Calculated properties

## α-HfSb2 (010), 11.2-Å-thick slab
SG4 results
electronic DOS in a window of about ±0.2 eV centered on the Fermi energy: 0.683 states/eV per atom

## Ca2BiAs [P4/mmm], (110) surface, 5.0 Å film
r2SCAN results
remark: doubtful
electronic DOS in a window of about ±0.2 eV centered on the Fermi energy: 0.329 states/eV per atom

## VCr2Mn [F-43m], neutral Mn vacancy, 32-atom cell, from the pure elements
r2SCAN results
remark: doubtful
E_f: 3.65 eV

## Pd1 Pt1 Sc1 Zn1 [I-4m2], neutral Pd antisite on the Sc site (Pd_Sc), 32-atom host supercell
PBEsol results
electronic DOS in a window of about ±0.4 eV centered on the Fermi energy: 0.334 states/eV per atom

## Ni1 Si1 Ta1 [P-62m], As-on-Si substitution (As_Si) (next to 3 Ni and 6 Ta), 11.1% As-doped
r2SCAN results
electronic DOS in a window of about ±0.4 eV centered on the Fermi energy: 0.655 states/eV per atom

## Co4 P4 Se1 Te3 [Pc]
HSEsol results
volume: 15.7 Å³ per atom

## Al3PAs2 [I-4m2], (100) surface, 7.9 Å film
HSE06 results
IP: 5.97 eV

## Al3 Co2 Ni2 Pt1 [Cmmm], neutral Ni vacancy (V_Ni), 32-atom cell, chemical potentials of the pure elements
PET-OMat-S (machine-learned potential) results
E_f: 0.73 eV

## ordered Cd0.8Zn0.2S [I-4], As-on-S substitution (As_S) (next to 4 Cd), on 1 of 15 sublattice sites
LAK results
total spin magnetic moment of the cell: 1 μ_B
largest atomic spin magnetic moment: 0.301 μ_B

## Hg3Zn3S4Se2 [Pmm2], Sb substituting for S (site 1 of 4), 1 in 8
r²SCAN+D3(BJ)-ATM results
remark: doubtful: the moment doesn't fit the electron count, so bands are partly filled on this k-mesh
total spin magnetic moment of the cell: 0.501 μ_B
largest atomic spin magnetic moment: 0.117 μ_B

## Cs2 Ge2 Hg3 S8 (110) [P-1], 8.0-Å-thick slab
r2SCAN results
mean nearest-neighbor separation: 2.418 Å
slab thickness between the outermost nuclei: 7.861 Å
separation of the closest pair of atoms: 2.120 Å

## Mg3 Pt7 [C2/m]
SevenNet-0 (machine-learned potential) results
remark: without LO-TO splitting
highest-frequency Γ mode without LO–TO splitting: 270 cm-1

## Ag1 As2 Ga3 Se2 [P-4m2], Hg-on-Ag substitution (Hg_Ag), on 1 of 4 sublattice sites
HSE06 results
remark: doubtful: it includes the strain energy of another functional's geometry
energy of substitution: 1.15 eV

## Al3 As3 In1 P1 (11-20) [P3m1], 4.0-Å-thick slab
N12 results
remark: doubtful: it includes the strain energy of another functional's geometry
surface energy γ: 0.48 J m⁻²

## Bi2 In2 Pd4 Sb1 Sn1 [Cm]
r2SCAN results
bulk modulus B_0: 88 GPa

## Hf2ZrVN4 [R3m], (11-20) surface, 7.9 Å film
r2SCAN results
surface energy γ: 2.63 J m⁻²

## As2 Cd1 Sn1 [P-4m2], Bi-on-As substitution (Bi_As), on 1 of 16 sublattice sites
LDA results
calculated energy gap between occupied and unoccupied states: 0.000 eV

## ordered SnS0.8Se1.2 [P3m1], neutral Se vacancy (V_Se) (site 2 of 6), 45-atom host supercell
HSE06+D3 results
calculated largest eigenvalue gap in the neighborhood of the Fermi level: 1.016 eV
calculated energy gap between occupied and unoccupied states: 1.016 eV
expt.: undoped SnS0.8Se1.2 (alloy, P-3m1): optical gap 1.53 eV (300 K, piezoreflectance)

## C1 Ge10 Si1 [Cm], neutral Ge vacancy (V_Ge) (site 2 of 10), 36-atom host supercell
r²SCAN+SOC results
remark: doubtful: the average over energy may be far from the value at the Fermi level itself, and can even change the other way
electronic DOS in a window of about ±0.4 eV centered on the Fermi energy: 0.150 states/eV per atom

## Sr3Co2O4Cl2 [I4/mmm], (101) surface, 11.4 Å film
r2SCAN results
work function φ: 3.89 eV

## Pb3Zn2S5 [C2/m]
PBEsol results
m_e*: 0.18 m_0

## Al1 Si1 Y1 (10-10) [P-62m], 12.1-Å-thick slab
HSE06 results
work function φ: 3.04 eV

## MgAuIn, (110) film, about 9 Å thick, with Hg for the outermost Au
optB88-vdW results
electronic DOS in a window of about ±0.2 eV centered on the Fermi energy: 0.463 states/eV per atom

## Ag1 H1 S1 [Aem2], 2D slab, 2 ML
r²SCAN+D3(BJ) results
directional harmonic mean hole mass ⟨1/m_h*⟩⁻¹: 0.425 m_0